First-principles data

AM05 run on MnRhPtGa (F4̄3m) (remark: doubtful: it includes the strain energy of another functional's geometry) finished: formation energy = -0.47 eV per atom
DFT-r2SCAN run on β-digallium triselenide, -0.8% biaxial strain parallel to (001) finished: longest distance from Ga to its first shell of neighbours = 2.462 Å, strain normal to the (001) plane = 0.248 %
MACE-MPA-0 (machine-learned potential) run on zinc molybdate (ZnMoO₄) (P2/c) (remark: without LO-TO splitting) finished: highest zone-center phonon = 817 cm⁻¹; vs measured: highest zone-centre phonon 878 cm⁻¹ (powder, FT-Raman)
DFT-r2SCAN run on Zn₃Sn₃Sb₅P (Cm) finished: density of states within about 0.4 eV of the Fermi level = 0.076 states/eV per atom, energy of mixing from ZnSnP2 and ZnSnSb2 in the R3m structure = 1.731 meV/atom
DFT-r2SCAN run on TiVSi (P4/nmm), uniaxial strain ε = -1% along [100] finished: lattice constant c = 6.938 Å, density = 4.885 g/cm³, mean distance to the nearest neighbour = 2.536 Å, shortest distance from V to its first shell of neighbours = 2.494 Å, longest distance from V to its first shell of neighbours = 2.538 Å, mean transverse strain = 0.554 %
DFT-r2SCAN run on MoIrNiZn (I4̄m2), lattice fixed to that of TaIrNiZn (remark: doubtful) finished: Drude plasma energy (along c) = 2.449 eV, resistivity times mean free path, ρλ (along c) = 35.14 10⁻¹⁶ Ω m²
PET-OMAD-S (machine-learned potential) run on ZrTaSi (P4/nmm) finished: formation energy = -0.76 eV per atom
DFT-PBEsol run on Sr₂AuP (Fm3̄m) (remark: doubtful) finished: static dielectric constant = 42.9
DFT-PBEsol run on K₃RbAg₂Bi₂ (Pm) finished: volume = 35.6 Å³ per atom
DFT-r2SCAN run on YPb (Cmcm) finished: volume = 29.0 Å³ per atom
PET-OMAD-S (machine-learned potential) run on Ge2N2O (Cmc21) finished: shear modulus (Hill average) = 58.66 GPa, Young's modulus (Hill average) = 140.1 GPa, Poisson's ratio (Hill average) = 0.194, longitudinal speed of sound in a polycrystal = 5.828 km/s, transverse speed of sound in a polycrystal = 3.591 km/s, elastic Debye temperature = 491.6 K
DFT-r2SCAN run on chalcopyrite cadmium tin arsenide (I4̄2d), uniaxial strain ε = +1% along [110] finished: mean transverse strain = -0.295 %
DFT-HSE06 run on VSi (P2₁3), lattice fixed to that of WSi finished: calculated band gap = 0.00 eV
DFT-PBEsol run on ZnSnBi₂ (I4̄2d), uniaxial strain ε = -0.75% along [001] (remark: without LO-TO splitting) finished: highest zone-center phonon = 170 cm⁻¹
DFT-r2SCAN run on TiV₂Ga₃ (Cmmm) (remark: without LO-TO splitting) finished: highest zone-center phonon = 317 cm⁻¹
DFT-PBEsol run on YHfGa₆ (P4/mmm) finished: phonon-limited resistivity at 300 K = 14.2 μΩ cm
SG4 run on ordered ZrTe₀.₇₅Se₀.₂₅ (C2) finished: volume = 22.4 Å³ per atom
DFT-PBEsol run on Ag₃VS₃Se (R3m) finished: lowest optical phonon at the zone centre (negative if imaginary) = 44.06 cm⁻¹
PET-OMAD-S (machine-learned potential) run on InAl₂P₂Sb (P3m1), +2.4% biaxial strain parallel to (0001) finished: energy relative to the unstrained cell = 10.27 meV/atom, mean in-plane stress, positive in tension = 2.761 GPa
rSCAN run on ordered Sn₀.₁₂₅Si₀.₈₇₅ (P4̄m2), +1.2% biaxial strain parallel to (001) finished: energy relative to the unstrained cell = 3.055 meV/atom, mean in-plane stress, positive in tension = 1.875 GPa
DFT-HSE06 run on V₂W (P3̄m1) finished: density of states within about 0.4 eV of the Fermi level = 0.793 states/eV per atom
r²SCAN+D3(BJ) run on TlIn₃H₄O₄ (P1) finished: volume = 15.2 Å³ per atom
DFT (LDA) run on Sr₂Fe₂OSe₂F₂ (I4/mmm) finished: magnetic moment = 0.89 μB per atom
PET-OMat-S (machine-learned potential) run on TaPd₆Al (P4/mmm) finished: volume = 15.2 Å³ per atom